DFT results

r2SCAN run on cubic W3Pb [Pm-3n, No. 223] finished: mass density = 18.18 g/cc, mean distance to the closest neighbouring atom = 2.664 Å, unit-cell parameter a = 5.175 Å, ⟨dNN⟩ (Pb site, 12-fold coordination) = 2.893 Å
mBJ run on tetragonal HfV2WO10 [P4, No. 75], at 10 gigapascals finished: computed band-gap energy = 1.72 eV
r2SCAN run on tetragonal TiW2Mn [P4/nmm, No. 129], biaxial ε∥ = +2.4%, (001) plane finished: reflectivity R(λ = 589 nm) = 56.98 %, RI at 589 nm = 4.047, RI at 193 nm = 1.166, k (193 nm) = 2.988
TASK run on rhombohedral Ba3Te2O9 [R-3m, No. 166] finished: computed smallest valence-to-conduction band gap at the same k-point = 1.054 eV
r2SCAN run on monoclinic AuO [P21/c, No. 14] (remark: doubtful) finished: unit-cell parameter a = 5.907 Å, mean distance to the closest neighbouring atom = 2.018 Å
r2SCAN run on tetragonal Nb5CoZn4 [P4/mmm, No. 123], lattice fixed to that of Hf5CoZn4 finished: mean distance to the closest neighbouring atom = 2.802 Å, average distance from the Nb site to its first coordination shell = 2.906 Å
r2SCAN run on 4H-Ag [P63/mmc], -3% uniaxial strain along [0001] (remark: doubtful: the k-mesh, or the interpolation on it, may be too coarse) finished: unit-cell parameter c = 9.285 Å, mean distance to the closest neighbouring atom = 2.870 Å, smallest first-neighbour distance of silver = 2.870 Å, distance from Ag to its farthest first-shell neighbor = 2.924 Å; vs experiment: unstrained Ag (4H, P63/mmc): c = 10.11 Å
TASK run on tetragonal Ba2CaF6 [I4/mmm, No. 139] (remark: doubtful) finished: directionally averaged hole effective mass (harmonic mean) = 4.693 m_0
SCAN+rVV10 run on LaNiAs2 [P4/nmm] finished: average DOS within approximately ±0.2 eV of the Fermi level = 0.697 states/eV per atom
HSE03 run on cubic WAg12 [Im-3, No. 204] finished: computed band-gap energy = 0.00 eV
HSE06+D3 run on trigonal InSiTe3 [P-31m, No. 162], +1% biaxial strain parallel to (0001), zero out-of-plane strain finished: computed band-gap energy = 1.06 eV
PBEsol run on cubic CrGa [Pm-3m, No. 221] finished: average volume per atom = 13.7 A^3/atom; vs experiment: CrGa (R-3m): volume 13.78 Å³/atom (diffraction)
TM run on tetragonal Cd3HgS3Se [P4/mmm, No. 123] finished: average volume per atom = 20.9 A^3/atom
r2SCAN run on rhombohedral Mg2STe [R3m, No. 160] finished: average volume per atom = 27.8 A^3/atom
DD-RSH-CAM run on zinc-blende CdS [F-43m], +0.75% shear strain between [110] and [001] finished: computed smallest valence-to-conduction band gap at the same k-point = 2.583 eV; vs experiment: unstrained CdS (sphalerite, F-43m): band gap 2.42 eV (298 K)
r2SCAN run on monoclinic C4H6N6O3 [C2/c, No. 15], biaxial ε∥ = +1.2%, (001) plane finished: computed band-gap energy = 2.53 eV
HSE06 run on Mg6GeO8 [Fm-3m], -0.8% biaxial strain in the (001) plane finished: average volume per atom = 9.7 A^3/atom
PBEsol run on cubic Ga6In2N [Fm-3m, No. 225] finished: computed band-gap energy = 0.00 eV
TASK run on monoclinic GaAl7P2As6 [Pm, No. 6], biaxial ε∥ = -2%, (100) plane finished: directionally averaged hole effective mass (harmonic mean) = 0.321 m_0
MACE-MPA-0 (machine-learned potential) run on orthorhombic Nb3Mo2Co [Cmmm, No. 65] finished: GH = 68.14 GPa, E_Hill = 185.3 GPa, Poisson's ratio (Hill) = 0.360, polycrystalline longitudinal sound velocity = 5.860 km s⁻¹, isotropic aggregate VS = 2.743 km s⁻¹, elastic Debye temperature θD = 363.5 K
LDA run on orthorhombic TiVGe2 [Pmm2, No. 25] finished: average volume per atom = 14.4 A^3/atom
optB86b-vdW run on orthorhombic ZrTaW [Imma, No. 74] finished: average DOS within approximately ±0.2 eV of the Fermi level = 1.112 states/eV per atom
SOGGA run on trigonal GeSn3S6Te2 [P3m1, No. 156], +3.38% [11-20]/[1-100] shear strain finished: computed band-gap energy = 0.00 eV
PBEsol run on tetragonal Rb2SnBr2I2 [I4/mmm, No. 139], lattice fixed to that of Rb2GeBr2I2 finished: incompressibility = 25 GPa